Simulation summary

- Ag2CrGaO4 (C2/m), neutral Ag vacancy, 32-atom cell: PBEsol calculated width of the largest electronic gap close to EF 0.776 eV, calculated energy gap between occupied and unoccupied states 0.000 eV
- triclinic Zn2CuP2O8 (P-1): HSE06 (remark: doubtful) calculated width of the largest electronic gap close to EF 3.936 eV
- monoclinic ordered In0.4Al0.6P (C2), Cd dopant on an In site, 1 out of 6: HSE06 calculated width of the largest electronic gap close to EF 2.293 eV, calculated energy gap between occupied and unoccupied states 0.000 eV
- ceria (CeO2) (Fm-3m): r²SCAN calculated width of the largest electronic gap close to EF 2.160 eV, calculated energy gap between occupied and unoccupied states 2.160 eV; vs lab value: band gap = 3.2 eV (approximate value)
- SiO2 (Cmc21): PBEsol calculated width of the largest electronic gap close to EF 5.529 eV, calculated energy gap between occupied and unoccupied states 5.529 eV; vs lab value: SiO2 (phase not stated): band gap = 9.0 eV (indirect)
- CdZn3Te4 (R3m), neutral Te vacancy (site 1 of 4), 32-atom cell: LDA calculated width of the largest electronic gap close to EF 0.766 eV, calculated energy gap between occupied and unoccupied states 0.766 eV
- Sn3As2Se6 (P-3), Ag substituting for Sn (6-fold site), 1 in 9: HSE06 calculated width of the largest electronic gap close to EF 0.907 eV, calculated energy gap between occupied and unoccupied states 0.000 eV
- Al3As2Sb (Pm): HSE06 calculated width of the largest electronic gap close to EF 1.537 eV, calculated energy gap between occupied and unoccupied states 1.537 eV
- gamma-GaSe (R3m): rev-vdW-DF2 calculated width of the largest electronic gap close to EF 0.644 eV, calculated energy gap between occupied and unoccupied states 0.644 eV; vs lab value: band gap = 2.0 eV
- monoclinic NaPS3 (P21/m), Cl dopant on a S site (site 1 of 5), 1 out of 24: EV93 (remark: doubtful) calculated width of the largest electronic gap close to EF 0.874 eV
- monoclinic Al3Ga3P4As2 (Pm): HISS calculated width of the largest electronic gap close to EF 2.360 eV, calculated energy gap between occupied and unoccupied states 2.360 eV
- Cs4Cl3Br (Pm-3m), neutral Br-on-Cl antisite, 32-atom cell: DSH calculated width of the largest electronic gap close to EF 8.093 eV, calculated energy gap between occupied and unoccupied states 8.093 eV
- hexagonal WO3 (P6/mmm), Si dopant on an O site (site 1 of 2), 11.1% Si-doped: HSE06 calculated width of the largest electronic gap close to EF 0.672 eV, calculated energy gap between occupied and unoccupied states 0.000 eV; vs lab value: WO3 (P6/mmm): band gap = 2.81 eV (nanostructure, UV-vis diffuse reflectance)
- cubic BiTa3K4O12 (Im-3m), Ti dopant on a Ta site, 1 out of 6: HSE06 (remark: doubtful: the moment doesn't fit the electron count, so bands are partly filled on this k-mesh) calculated width of the largest electronic gap close to EF 1.934 eV, calculated energy gap between occupied and unoccupied states 0.000 eV, total magnetic moment per cell 0.500 μ_B, largest local spin magnetic moment μ_spin 0.066 μ_B
- orthorhombic ordered In0.5Al0.5P0.75As0.25 (Fmm2), Si dopant on an Al site, 1 out of 8: HSE06 calculated width of the largest electronic gap close to EF 1.768 eV, calculated energy gap between occupied and unoccupied states 0.000 eV
- trirutile Ta2MgO6, Mn dopant on a Mg site, 1 out of 4: HSE06 calculated width of the largest electronic gap close to EF 2.940 eV, calculated energy gap between occupied and unoccupied states 2.940 eV, total magnetic moment per cell 5 μ_B; vs lab value: Ta2MgO6 (P42/mnm): optical gap = 4.28 eV (at an unstated temperature, from the absorption edge in transmission, on a single crystal)
- monoclinic SnCaO3 (P21/c), S dopant on an O site (next to 1 Sn), 1 out of 24: PBEsol calculated width of the largest electronic gap close to EF 1.878 eV, calculated energy gap between occupied and unoccupied states 1.878 eV; vs lab value: undoped SnCaO3 (Pnma): optical gap = 4.44 eV (at an unstated temperature)
- w-BN (P63mc), Ga dopant on a B site, 1 out of 36: mTASK calculated width of the largest electronic gap close to EF 6.561 eV, calculated energy gap between occupied and unoccupied states 6.561 eV; vs lab value: undoped BN (phase not stated): band gap = 6.4 eV (300 K, indirect)
- GdAlO3 perovskite (Pnma), Dy substituting for Gd, 25% Dy: r²SCAN (remark: doubtful) calculated width of the largest electronic gap close to EF 1.423 eV; vs lab value: undoped GdAlO3 (Pnma): optical gap = 7.08 eV (host exciton energy)
- tetragonal ordered AlP0.5As0.5 (P-4m2): LDA calculated width of the largest electronic gap close to EF 1.358 eV, calculated energy gap between occupied and unoccupied states 1.358 eV
- In5Ga3Te2Se6 (P1), Cl substituting for Se (site 3 of 6), 1 in 12: r2SCAN+D4 calculated width of the largest electronic gap close to EF 0.873 eV, calculated energy gap between occupied and unoccupied states 0.000 eV
- monoclinic LaCO (C2/m): PBEsol calculated width of the largest electronic gap close to EF 2.887 eV, calculated energy gap between occupied and unoccupied states 2.887 eV
- tetragonal ordered YSc0.5Al0.5N2 (I-4), neutral Al vacancy, 40-atom simulation cell: LDA (remark: doubtful: the moment doesn't fit the electron count, so bands are partly filled on this k-mesh) calculated width of the largest electronic gap close to EF 2.157 eV, calculated energy gap between occupied and unoccupied states 0.000 eV
- Y6ScGaN8 (R-3m), neutral Y vacancy (site 3 of 3), 48-atom cell: HSE06 (remark: doubtful: the moment doesn't fit the electron count, so bands are partly filled on this k-mesh) calculated width of the largest electronic gap close to EF 1.370 eV, calculated energy gap between occupied and unoccupied states 0.000 eV, total magnetic moment per cell 2.5 μ_B, largest local spin magnetic moment μ_spin 0.479 μ_B